Computed values

With DFT (r2SCAN), we obtain for SrCa₂Sc₆O₁₂ [P-3] an in-plane (ab) hole effective mass of 4.8 m0 and a hole effective mass along [001] of 2.7 m0.

Experimentally, K7SrY2B15O30 (R32) has a volume of 13.83 Å³/atom (296 K, diffraction). Calculations on K₇SrY₂B₁₅O₃₀ [R32] with DFT (r2SCAN) yield a volume of 13.9 Å³ per atom.

With DFT (r2SCAN), we obtain for YMgPt2Ga2 [P-3m1] a main component V_zz of the EFG tensor at Y of -2.92 ×10²¹ V/m², a quadrupole asymmetry parameter for yttrium of 0.00, a main component V_zz of the EFG tensor at Mg of 0.09 ×10²¹ V/m², a quadrupole asymmetry parameter for magnesium of 0.00, an unsigned quadrupole coupling constant (QCC) of Mg of 0.428 MHz and a maximum magnesium nuclear quadrupole resonance (NQR) frequency of 0.128 MHz.

Calculations on CaCuSi₂ [P2₁/m] with DFT (r2SCAN) yield an interband imaginary permittivity ε″ at 0.5 eV of 15, an interband imaginary permittivity ε″ at 0.75 eV of 26, an interband imaginary permittivity ε″ at 1 eV of 27, an interband imaginary permittivity ε″ at 1.25 eV of 18, an interband imaginary permittivity ε″ at 1.5 eV of 15 and an interband imaginary permittivity ε″ at 2 eV of 15.